Calculated properties

| crystal | space group | case | expt. | theory | remark | result |
|---|---|---|---|---|---|---|
| monoclinic C2Ge2Si3Sn | No. 6 | +1.6% biaxial strain in the (010) plane | - | DFT-PBEsol | - | V/N 16.8 Å³/atom |
| orthorhombic In2P2Pb | No. 63 | - | - | DFT-PBE | - | V/N 26.3 Å³/atom |
| wurtzite InN | P63mc | -0.75% uniaxial strain along [1-100] | unstrained InN (P63mc): band gap 0.7 eV (photoluminescence) | WC | - | theoretical energy gap 0.00 eV |
| monoclinic GeMoSi5Ti2 | No. 8 | - | - | PET-OMat-S (machine-learned potential) | - | lowest zone-centre optic mode frequency (negative when imaginary) 137.7 1/cm |
| ClNZr | - | 2D slab, +2.4% biaxial strain in its plane | - | WC | - | theoretical energy gap 1.53 eV |
| Bi2Se3 | - | 2D slab | - | DFT-PBE | - | conduction band minimum below the vacuum level 5.13 eV |
| FeH2O2 | - | 2D slab, -1% biaxial strain in its plane | - | DFT-r2SCAN | without LO-TO splitting | top zone-centre optical mode 3835 1/cm |
| zinc blende BiGa | - | at 4 GPa | - | DFT (LDA) | - | V/N 28.4 Å³/atom |
| tetragonal O4TiZr | No. 119 | - | O4TiZr (alloy, Pbcn): band gap 3.65 eV (diffuse reflectance at room temperature) | GW (G0W0 from PBEsol) | - | theoretical min. direct gap 4.115 eV |
| monoclinic HfSSe | No. 12 | - | - | r2SCAN+rVV10 | - | lowest zone-centre optic mode frequency (negative when imaginary) 56.60 1/cm |
| monoclinic Ge2RuSi2Zr | No. 5 | -3% uniaxial strain along [010], other dimensions held | - | DFT-PBE | - | energy relative to the unstrained structure 8.190 meV per atom; σ (uniaxial, tension positive) -6.027 GPa |
| BaSrZrSnO6 | P42/mmc | - | - | DFT-PBEsol | - | formation energy -2.88 eV/atom |
| orthorhombic GeO2Zn | No. 36 | - | - | DFT (LDA) | - | theoretical energy gap 1.24 eV |
| high quartz (O2Si) | - | -3.6% uniaxial strain along [1-100] | - | SevenNet-0 (machine-learned potential) | - | energy relative to the unstrained structure 6.878 meV per atom; σ (uniaxial, tension positive) -4.235 GPa |
| monoclinic O4SiSn | No. 3 | +2% uniaxial strain along [010] | - | PBEsol+D3 | - | theoretical min. direct gap 2.135 eV |
| InGaAlN3 | Cm | - | - | DFT-PBEsol | doubtful | ε_s 10.8 |
| rhombohedral O3SnSr | No. 148 | on the lattice of CdSnO3 | - | DFT-PBEsol | - | mean NN distance 2.082 Å; average distance from the Sr site to its 6 nearest neighbors 2.406 Å |
| Ti2WN3 | P-3m1 | - | - | MACE-MPA-0 (machine-learned potential) | - | V/N 9.8 Å³/atom |
| cotunnite-type F2Pb | - | - | - | DFT (LDA) | - | electron effective mass 0.88 m0 |
| orthorhombic LiSScTe | No. 25 | -2% biaxial strain in the (001) plane | - | DFT-PBEsol | - | unit-cell parameter a 4.091 Å; cell length b 4.868 Å; lattice parameter c 4.261 Å; calculated density 4.141 g/cm^3; mean NN distance 2.475 Å; shortest S–neighbor distance in the first coordination shell 2.396 Å |
| hexagonal K6S4Zn | No. 186 | +1.5% uniaxial strain along [11-20] | - | DFT-PBEsol | - | V/N 28.3 Å³/atom |
| trigonal ReS2Se2V | No. 156 | - | - | DFT-PBE | doubtful: it includes the strain energy of another functional's geometry | formation energy -0.52 eV/atom |
| galena (PbS) | No. 225 | +0.8% uniaxial strain along [001] | unstrained PbS (halite, Fm-3m): hole mass 0.1 m_e (density-of-states) | PW91 | - | hole eff. mass (directional harmonic avg.) 0.140 m0 |
| MoSSe | - | sheet | - | DFT-PBE | doubtful | conduction band minimum below the vacuum level 4.49 eV |
| hexagonal Ge3N8Sn3 | No. 174 | - | - | DFT-PBEsol | - | theoretical energy gap 0.76 eV |
| trigonal As4GaSb3 | No. 156 | - | - | DFT-PBEsol | - | theoretical energy gap 0.00 eV |
| orthorhombic FeNiPdPt | No. 47 | -2.4% biaxial strain in the (010) plane | - | DFT-PBE | - | unit-cell parameter a 3.579 Å; cell length b 3.949 Å; lattice parameter c 3.778 Å; calculated density 12.94 g/cm^3; mean NN distance 2.602 Å; shortest Pt–neighbor distance in the first coordination shell 2.602 Å |
| rutile F2Mn | No. 136 | - | density 3980 kg/m³ (tetragonal, 298 K), a = 4.873 Å (rutile) | DFT-PBE | - | calculated density 3.817 g/cm^3; mean NN distance 2.118 Å; unit-cell parameter a 4.934 Å; lattice parameter c 3.323 Å; average distance from the Mn site to its 6 nearest neighbors 2.142 Å |
| GaB2N2As | P3m1 | on the lattice of GaB2N2P | - | DFT-PBEsol | - | DOS near E_F (about ±0.2 eV) 0.069 states/eV per atom |
| orthorhombic BLaO3 | - | - | volume 12.39 Å³/atom (296 K, diffraction) | DFT-r2SCAN | - | V/N 12.4 Å³/atom |
| HfPtS4 | C2/m | - | - | HSE06@PBE | - | theoretical min. direct gap 1.682 eV |
| tetragonal CdHg4S5 | No. 119 | - | - | Stillinger-Weber (force field) | without LO-TO splitting | top zone-centre optical mode 365 1/cm |